DFT results

- Ruddlesden–Popper Sr3Ti2O7 [I4/mmm]: r²SCAN theoretical E_g 2.34 eV; vs expt.: band gap = 3.44 eV (powder, 295 K, diffuse reflectance)
- CaTiSiO5 [C2/c]: AM05 a 6.596 angstrom, unit cell dimension b 8.683 angstrom, lattice parameter c 7.059 angstrom, angle β between lattice vectors a and c 114.01 °
- B11 TiAg [P4/nmm]: SCAN a 2.901 angstrom, lattice parameter c 8.037 angstrom; vs expt.: a = 4.11 Å (tP4)
- Lu5Si3 [P63/mcm]: vdW-DF3-opt2 a 8.163 angstrom, lattice parameter c 6.086 angstrom; vs expt.: a = 8.21 Å
- body-centered orthorhombic BeH2: HSE06+D3 mean atomic volume 7.2 Å3/atom; vs expt.: volume = 8.09 Å³/atom (diffraction)
- GdPdBi [F-43m]: r2SCAN+D3 K_0 89 GPa
- O'3-NaNiO2: revPBE K_0 95 GPa; vs expt.: bulk modulus = 119.6 GPa (monoclinic Jahn-Teller distorted layered, 290 K, high-pressure neutron powder diffraction)
- A15 Zr3Au: r2SCAN-L formation enthalpy -0.31 eV/atom
- D88 Ti5Si3: vdW-DF2 a 7.563 angstrom, lattice parameter c 5.216 angstrom; vs expt.: a = 7.47, c = 5.16 Å (D8_8, Mn5Si3 type)
- EuF2 [Fm-3m]: HSEsol (remark: in its own antiferromagnetic order) magnetization M 0.00 Bohr magnetons per atom
- orthorhombic CuGeO3 [Pmma]: revPBE+D3 static dielectric constant κ 9.1
- Cr5Si3 [I4/mcm]: r2SCAN0 spin magnetic moment of Cr 3.67 μ_B, spin magnetic moment of Si 0.33 μ_B
- Li2EuGeS4 [I-42m]: RPBE spin magnetic moment of Eu 6.86 μ_B
- Heusler Ru2TiSn: PBE mean atomic volume 15.6 Å3/atom
- CuInTe2 [I-42d]: AM05 theoretical minimum direct band gap 0.07 eV; vs expt.: band gap = 0.95 eV
- Cs2PdSe8 [I41/acd]: vdW-DF2 a 15.619 angstrom, lattice parameter c 13.484 angstrom
- defect chalcopyrite HgGa2Se4, on the r2SCAN+rVV10 structure: QSGW theoretical minimum direct band gap 2.48 eV; vs expt.: smallest direct gap = 1.95 eV (thiogallate, 300 K, optical)
- double perovskite Cs2NaFeCl6 [Fm-3m]: r2SCAN+rVV10 (remark: in its own antiferromagnetic order) magnetization M 0.00 Bohr magnetons per atom
- monoclinic GeP, on the r2SCAN+rVV10 structure: G0W0 from r2SCAN, plus r2SCAN's shift by spin-orbit coupling theoretical minimum direct band gap 1.41 eV; vs expt.: band gap = 0.9 eV
- delafossite CoPdO2 [R-3m]: r2SCAN0 a 2.811 angstrom, lattice parameter c 17.603 angstrom; vs expt.: a = 2.831, c = 17.746 Å (delafossite 3R, hexagonal setting, powder X-ray diffraction)
- KInSe2 [C2/c]: r2SCAN0 mean atomic volume 31.8 Å3/atom; vs expt.: volume = 31.17 Å³/atom (diffraction)
- Heusler Rh2MnGe [Fm-3m]: vdW-DF3-opt2 mean atomic volume 13.6 Å3/atom
- perovskite HoCoO3: r²SCAN mean atomic volume 10.1 Å3/atom; vs expt.: volume = 10.27 Å³/atom (diffraction)
- perovskite KZnF3 [Pm-3m], on the r2SCAN structure: r2SCAN with independent particles and G0W0's gap high-frequency dielectric constant 2.06; vs expt.: electronic permittivity = 2.17 (single crystal, infrared reflectivity at room temperature)